| Formula | Symmetry | Case | expt. | Functional | Remark | Result |
|---|---|---|---|---|---|---|
| tetragonal SrSbP | #129 | - | - | PBE | - | average volume per atom 29.3 Å³ per atom |
| As2SeS2 | - | two-dimensional structure | - | PBE+D3 | - | CBM depth below vacuum 3.72 eV |
| orthorhombic cadmium cobalt fluoride CdCoF4 | #65 | on the lattice of MgCoF4 | - | PBEsol | - | min. optical phonon freq. at Γ (imag. as negative) -155.5 cm^-1 |
| orthorhombic AuCuCd2Pb2 intermetallic | #22 | -3% uniaxial strain along [001] | - | PBE | - | density of electronic states g(E) within roughly 0.2 eV on either side of the Fermi level 0.357 states/eV per atom; strain-induced change in total energy 2.655 meV/atom |
| hexagonal close-packed Lu | - | - | volume = 29.50 Å³/atom (diffraction) | SCAN | - | average volume per atom 27.9 Å³ per atom |
| monoclinic SiS2 | #5 | - | SiS2 (Ibam): formation enthalpy = -250.6 kJ/mol (298 K) | r²SCAN | - | formation enthalpy -0.59 eV/atom |
| monoclinic strontium ruthenium zinc oxide Sr6Ru2ZnO12 | #12 | +1.2% biaxial strain in the (001) plane | - | PET-OMAD-S+D3(BJ) (machine-learned potential) | - | strain-induced change in total energy 2.653 meV/atom; ⟨σ∥⟩ (tension positive) 2.602 GPa |
| cubic Li2PtGa intermetallic | #216 | +1.5% biaxial strain in the (110) plane | - | optB88-vdW | - | density of electronic states g(E) within roughly 0.2 eV on either side of the Fermi level 0.343 states/eV per atom; average vF 8.488 10⁵ m/s |
| GeSiN2O | P21 | -1% biaxial strain in the (100) plane | - | PBE | - | average volume per atom 13.0 Å³ per atom |
| hawleyite (CdS) | - | - | band gap = 2.4 eV (sphalerite) | LDA | - | calculated direct band gap 0.747 eV |
| tetragonal strontium nickel cobalt oxide Sr2NiCoO6 | #123 | - | - | SevenNet-0 (machine-learned potential) | - | min. optical phonon freq. at Γ (imag. as negative) -93.46 cm^-1 |
| ReGe2 | C2/m | - | - | PET-MAD-S 1.6 (machine-learned potential) | - | bulk elastic modulus 136 GPa |
| tetragonal TiNi15Al4 intermetallic | #123 | - | - | PBE | - | lattice parameter a 3.572 Å; c 17.75 Å |
| orthorhombic nickel germanide Ni2Ge | #62 | -3% biaxial strain in the (100) plane, other dimensions held | - | WC | - | calculated band-gap energy 0.00 eV |
| monoclinic hafnium zirconium nitride HfZrN2 | #12 | - | - | LDA | - | density of electronic states g(E) within roughly 0.2 eV on either side of the Fermi level 0.315 states/eV per atom |
| RuCoNiGe6 | P3m1 | - | - | SevenNet-0 (machine-learned potential) | - | Hill shear modulus 6.69 GPa; Hill Young's modulus EH 19.68 GPa; C11 123.5 GPa; C12 101.3 GPa; C13 102.2 GPa; C33 153.7 GPa |
| tetragonal FeRh2Pd intermetallic | #99 | - | - | PET-OMat-S (machine-learned potential) | - | formation enthalpy 0.00 eV/atom |
| orthorhombic copper zinc oxide Cu3ZnO4 | #65 | - | - | PBEsol | - | average volume per atom 9.3 Å³ per atom |
| hexagonal cobalt silicide CoSi2 | #191 | - | CoSi2 (Fm-3m): formation enthalpy = -24.6 kcal/mol, or -0.356 eV/atom (298 K) | PBE | - | formation enthalpy 0.32 eV/atom |
| tetragonal zirconium tantalum carbide Zr4TaC5 | #139 | +0.8% uniaxial strain along [100] | - | SevenNet-0 (machine-learned potential) | - | strain-induced change in total energy 0.838 meV/atom; uniaxial stress σ (positive in tension) 2.646 GPa |
| hexagonal titanium cobalt tin silicide Ti3Co3SnSi2 | #189 | on the lattice of Ti3Co3GeSi2 | - | optB86b-vdW | - | density of electronic states g(E) within roughly 0.2 eV on either side of the Fermi level 0.746 states/eV per atom |
| hexagonal SrIn2SbP | #186 | +1.5% uniaxial strain along [0001] | - | PBE | - | average volume per atom 31.3 Å³ per atom |
| rhombohedral In4Al3P3As4 | #160 | -1% biaxial strain in the (0001) plane | - | PBE | doubtful: the gap is so narrow that the bands may be inverted | electron band mass 0.04 m0 |
| cubic Zr3Sc intermetallic | #221 | - | - | PBE | - | bulk elastic modulus 81 GPa |